Simulation summary

formula; space group; expt.; functional; calculated energy band gap [eV]
defect chalcopyrite In2HgTe4; I-4; band gap = 0.86 eV (defect chalcopyrite, 298 K, structure assignment uncertain); GW (G₀W₀@r2SCAN); 1.45
antifluorite Mg2Ge; Fm-3m; band gap = 0.57 eV (optical indirect gap); GW (G₀W₀@r2SCAN); 0.76